titanium(II) sulfide (P63/mmc), +1.6% axial strain in the [0001] direction / LDA / mean density of states in a window of roughly ±0.2 eV centred on EF: 0.517 states/eV per atom
Ti3IrSi4 (Pm), -1.5% uniaxial strain along [100] / PBE / mean density of states in a window of roughly ±0.2 eV centred on EF: 0.588 states/eV per atom
copper(II) stannate (R-3) / TPSS (remark: not the ground state) / mean density of states in a window of roughly ±0.2 eV centred on EF: 0.860 states/eV per atom / maximum atom-resolved spin moment: 0.613 Bohr magnetons
Co2GaSn intermetallic (P4/mmm) / LDA (remark: doubtful: the average over energy may be far from the value at the Fermi level itself, and can even change the other way) / mean density of states in a window of roughly ±0.2 eV centred on EF: 0.461 states/eV per atom / DOS spin polarization near EF: 7.14 %
delta′-NbN (P63/mmc), +2.4% biaxial strain in the (0001) plane / TPSS / mean density of states in a window of roughly ±0.2 eV centred on EF: 0.221 states/eV per atom / average band velocity magnitude at EF: 4.845 10⁵ m/s
Ge2Ga2Te5 (P-3m1), lattice fixed to that of Ge2Sb2Te5 / PBEsol (remark: doubtful) / mean density of states in a window of roughly ±0.2 eV centred on EF: 0.411 states/eV per atom
β-Zr (Im-3m) / PBE / mean density of states in a window of roughly ±0.2 eV centred on EF: 1.845 states/eV per atom / average band velocity magnitude at EF: 4.063 10⁵ m/s / Drude ħω_p (rms average over x, y and z): 6.341 eV / ρ × λ (directional average): 5.726 10⁻¹⁶ Ω m² / E − E_hcp: 83.45 meV/atom
rock salt zirconium mononitride / r2SCAN / mean density of states in a window of roughly ±0.2 eV centred on EF: 0.327 states/eV per atom / average band velocity magnitude at EF: 10.38 10⁵ m/s / isotropic shear modulus μ (Hill approximation): 156.3 GPa / Young's modulus (Voigt–Reuss–Hill average): 391.6 GPa / elastic modulus C11: 558.1 GPa / elastic modulus C12: 117.0 GPa; vs experiment: shear modulus = 153 GPa (rock salt, average shear modulus), Young's modulus = 510 GPa (fcc), C11 = 471 GPa (rock salt), C12 = 88 GPa (295 K, neutron scattering)
eta2-AlCu, initial space group C2/m / PBE+D3(BJ) / mean density of states in a window of roughly ±0.2 eV centred on EF: 0.197 states/eV per atom
GeSi6C (Pm), +3% biaxial strain in the (010) plane, other dimensions held / LDA (remark: doubtful) / mean density of states in a window of roughly ±0.2 eV centred on EF: 0.093 states/eV per atom
europium aluminum silicide EuAl2Si2 (P-3m1) / PBE (remark: doubtful) / mean density of states in a window of roughly ±0.2 eV centred on EF: 0.618 states/eV per atom / DOS spin polarization near EF: 74.99 %
HfWSiPd (Pmmm) / r2SCAN / mean density of states in a window of roughly ±0.2 eV centred on EF: 0.514 states/eV per atom / average band velocity magnitude at EF: 3.454 10⁵ m/s
hafnium mononitride (P63mc) / RPBE / mean density of states in a window of roughly ±0.2 eV centred on EF: 0.714 states/eV per atom / average band velocity magnitude at EF: 4.090 10⁵ m/s / isotropic shear modulus μ (Hill approximation): 45.21 GPa / Young's modulus (Voigt–Reuss–Hill average): 125.2 GPa / energy relative to the rock-salt phase: 406.3 meV/atom / Poisson's ratio (Hill): 0.384; vs experiment: HfN (Fm-3m): Poisson's ratio = 0.28 (sound velocity); HfN (NaCl type, Fm-3m): Young's modulus = 464 GPa; HfN (rock salt, Fm-3m): shear modulus = 174 GPa
Pt6GeSi2 (P31m), +2.25% isotropic strain within the (0001) plane / WC (remark: doubtful: the cell's symmetry or starting geometry may have kept it from a lower structure) / mean density of states in a window of roughly ±0.2 eV centred on EF: 0.183 states/eV per atom
copper antimony ditelluride (R3m), external pressure of 4 GPa / r2SCAN / mean density of states in a window of roughly ±0.2 eV centred on EF: 0.520 states/eV per atom / average band velocity magnitude at EF: 6.908 10⁵ m/s
titanium tantalum oxide TiTaO4 (Cmmm), lattice fixed to that of TiVO4 / RPBE / mean density of states in a window of roughly ±0.2 eV centred on EF: 0.576 states/eV per atom
hafnium manganese germanide HfMnGe (P-62m), +0.75% axial strain in the [0001] direction / WC (remark: doubtful: the result may owe much to the strain of another method's geometry) / mean density of states in a window of roughly ±0.2 eV centred on EF: 0.936 states/eV per atom / DOS spin polarization near EF: -42.21 % / maximum atom-resolved spin moment: 1.810 Bohr magnetons
SnGe5Si2 (R3m), -1.5% isotropic strain within the (0001) plane / PBE / mean density of states in a window of roughly ±0.2 eV centred on EF: 0.071 states/eV per atom / strain energy: 5.096 meV/atom / average of the two in-plane principal stresses (tension taken as positive): -2.158 GPa
Ge2C3 (R-3m) / r2SCAN / mean density of states in a window of roughly ±0.2 eV centred on EF: 0.151 states/eV per atom
ZrReS2Se2 (P-6m2), on the lattice of WReS2Se2 / rev-vdW-DF2 / mean density of states in a window of roughly ±0.2 eV centred on EF: 0.787 states/eV per atom
Ti3Mn3InSb (Amm2) / WC (remark: doubtful) / mean density of states in a window of roughly ±0.2 eV centred on EF: 0.858 states/eV per atom / DOS spin polarization near EF: -14.98 % / maximum atom-resolved spin moment: 2.373 Bohr magnetons
PtSTe (P-6m2) / r²SCAN+rVV10 / mean density of states in a window of roughly ±0.2 eV centred on EF: 0.526 states/eV per atom
Pd2GeSi (C222) / PBEsol / mean density of states in a window of roughly ±0.2 eV centred on EF: 0.382 states/eV per atom / average band velocity magnitude at EF: 5.469 10⁵ m/s
WMo5 intermetallic (P2/m) / SCAN / mean density of states in a window of roughly ±0.2 eV centred on EF: 0.495 states/eV per atom